DFT results

Formula & Symmetry & System & Method & Remark & Calculated bandgap [eV] & lab value \\
\hline
Au$_3$NbTe$_4$ & P$\bar{4}$3m & -3% (110) biaxial strain, out-of-plane dimension fixed & TM & - & 0.9 & - \\
ordered PbS$_{0.5}$Se$_{0.5}$ & R$\bar{3}$m & - & HISS+SOC & - & 0.2 & PbS0.5Se0.5 (alloy, Fm-3m): band gap = 0.33 eV (300 K) \\
RbCrSe$_2$ & I$\bar{4}$m2 & - & HSE06 & - & 0.0 & - \\
Ba$_2$P & I4/mmm & fixed Ba$_2$As cell & HSE06 & - & 0.0 & - \\
ordered Cd$_{0.2}$Zn$_{0.8}$Se$_{0.4}$Te$_{0.6}$ & R3m & under uniaxial strain of +2% in the [1$\bar{1}$00] direction & PBEsol & doubtful: the gap is so narrow that the bands may be crossed or inverted & 0.1 & - \\
LiYSe$_2$ & R$\bar{3}$m & - & DSH & - & 2.6 & - \\
Na$_2$AuAs & Cmcm & - & N12-SX & - & 0.6 & - \\
silicon carbide & P4$_2$/mnm & under uniaxial strain of -1% in the [100] direction & PBE0 & - & 3.7 & unstrained SiC (6H, P63mc): band gap = 2.9 eV (298 K) \\